According to GGA-PBEsol, PtTe [P42/mmc] has an average volume per atom of 26.1 Å³/atom. In experiments on PtTe (P63/mmc), the volume is 19.93 Å³/atom (diffraction).
According to r²SCAN, GaAl2BAs4 [Pm] (remark: without LO-TO splitting) has an ω_max(Γ) of 584 cm⁻¹.
According to GGA-PBEsol, Hf2TiNi [P4mm] has a ρ(300 K) of 55.7 μΩ-cm.
According to PET-OMat-S (machine-learned potential), Ca5NbO6 [C2/m] (uniaxial [100] strain of +2.4%, laterally clamped) has an E_strained − E_unstrained of 4.919 meV atom⁻¹ and a tension-positive uniaxial stress of 4.657 GPa.
At the GGA-PBEsol level, CsKLi2Te2 [P-3m1] shows an average volume per atom of 32.1 Å³/atom.
At the GGA-PBEsol level, LaLuScAg3 [I4/mmm] shows an average volume per atom of 22.2 Å³/atom.
At the GGA-PBEsol level, B2 IrAl shows a density of electronic states g(E) within roughly 0.2 eV on either side of the Fermi level of 0.263 states/eV per atom and a mean magnitude of the group velocity on the Fermi surface of 3.669 10⁵ m/s.
According to r²SCAN, RbNa2CuO2 [Pnnm] has an average volume per atom of 17.8 Å³/atom.
According to GGA-PBEsol, Lu3AgGa2 [P4/mmm] (remark: without LO-TO splitting) has an ω_max(Γ) of 146 cm⁻¹.
At the GGA-PBEsol level, VRuFe4 [F-43m] (remark: doubtful) shows an average volume per atom of 11.3 Å³/atom.
According to GGA-PBEsol, ZrVNi2Ge4 [P4mm] has a density of electronic states g(E) within roughly 0.2 eV on either side of the Fermi level of 0.757 states/eV per atom, a DOS spin polarization near EF of -5.03 % and a largest atomic spin magnetic moment of 0.256 μB.
According to LDA, B2PSb [R3m] (+3% biaxial strain in the (0001) plane) has a computed smallest direct gap of 1.086 eV.
According to HSE, Ba2HgCu [R3m] has a minimum optical phonon frequency ω_min at the Γ point (imaginary modes negative) of 40.37 cm⁻¹.
According to r²SCAN, RhNiAg4 [Pmmm] (in the unit cell of RhPdAg4) (remark: doubtful) has a minimum optical phonon frequency ω_min at the Γ point (imaginary modes negative) of 46.96 cm⁻¹.
According to TASK, In2Ga3P3As2 [R3m] ((11-20) biaxial strain, ε∥ = +1.5%, ε⊥ = 0) has a computed smallest direct gap of 0.910 eV.
At the LDA level, AlBAs2 [R3m] (-1% isotropic strain within the (0001) plane) shows an E_strained − E_unstrained of 2.320 meV atom⁻¹ and an average of the two in-plane principal stresses (tension taken as positive) of -2.117 GPa.
According to RPA@r2SCAN, Hf2Ta3Pt [R-3m] has an enthalpy of formation of -0.32 eV/atom.
According to PET-OMat-S (machine-learned potential), HfZrMn4 [F-43m] (under uniaxial strain of -1% in the [110] direction) has an average volume per atom of 14.2 Å³/atom.
At the r²SCAN level, Ac2NTeI [C2/m] shows an enthalpy of formation of -1.80 eV/atom.
At the GGA-PBEsol level, CsRbSn2Br6 [R32] (remark: doubtful: the cell and its end members may not have kept one structure) shows an energy relative to the composition-weighted average of CsSnBr3 and RbSnBr3 in their R-3c forms of 1.037 meV atom⁻¹.
According to r²SCAN, Li6Br2I3Cl [P1] has a mean nearest-neighbour (NN) distance of chlorine for a coordination number of 4 of 2.418 Å.
According to HSE, MgYScPt2 [I-4m2] has a density of electronic states g(E) within roughly 0.2 eV on either side of the Fermi level of 0.510 states/eV per atom.
According to GGA-PBEsol, TaZrSi [Fmmm] (remark: doubtful: it relaxed to a cell whose proportions differ from the given one's by over 8%) has an average volume per atom of 17.1 Å³/atom.
At the GGA-PBEsol level, ZrVAs [Fmmm] shows a density of electronic states g(E) within roughly 0.4 eV on either side of the Fermi level of 0.627 states/eV per atom and a maximum zone-centre vibrational frequency of the computational cell of 311.5 cm⁻¹.
At the HSE level, KRbAsOF5 [Imm2] shows an enthalpy of formation of -2.43 eV/atom.
According to r²SCAN, SrAuGe3 [I4mm] has a calculated density of 7.705 g/cm3, a nearest-neighbor distance averaged over all atoms of 2.743 Å, a lattice parameter a of 4.604 Å, a length of lattice vector c of 10.22 Å and an average distance from the Au site to its 5 nearest neighbors of 2.593 Å.
At the TM level, Nb2S3O [Pm] (remark: doubtful: it includes the strain energy of another functional's geometry) shows an energy relative to the composition-weighted average of NbO2 and NbS2 in their R3m forms of 9.693 meV atom⁻¹.
At the GGA-PBEsol level, Rh4As4SO3 [Cm] shows a hole eff. mass (directional harmonic avg.) of 0.694 m_0, a Hill-averaged shear modulus GH of 64.97 GPa, a Hill-averaged Young's modulus of 171.1 GPa, a νH of 0.316 and a polycrystalline longitudinal elastic wave velocity vl of 5.617 km s⁻¹.
At the optB88-vdW level, ceria (CeO2) [Fm-3m] (-2.4% biaxial strain in the (001) plane) shows an average volume per atom of 13.4 Å³/atom. As measured, unstrained CeO2 (Fm-3m) has a volume of 13.18 Å³/atom (298 K, diffraction).
According to LDA, Sc4AuAg3 [P4/mmm] has a density of electronic states g(E) within roughly 0.2 eV on either side of the Fermi level of 0.834 states/eV per atom.
At the SevenNet-l3i5 (machine-learned potential) level, hexagonal Ni3Sn (+1.6% isotropic strain within the (10-10) plane) shows an average volume per atom of 13.1 Å³/atom. Experiment gives unstrained Ni3Sn (P63/mmc) a volume of 12.89 Å³/atom (diffraction).
According to GGA-PBEsol, MnFe5Al3 [Fmm2] (remark: doubtful) has a νH of 0.288, a polycrystalline longitudinal elastic wave velocity vl of 6.633 km s⁻¹, a polycrystalline transverse sound velocity of 3.617 km s⁻¹ and a Debye temperature ΘD from the average sound velocity of 536.1 K.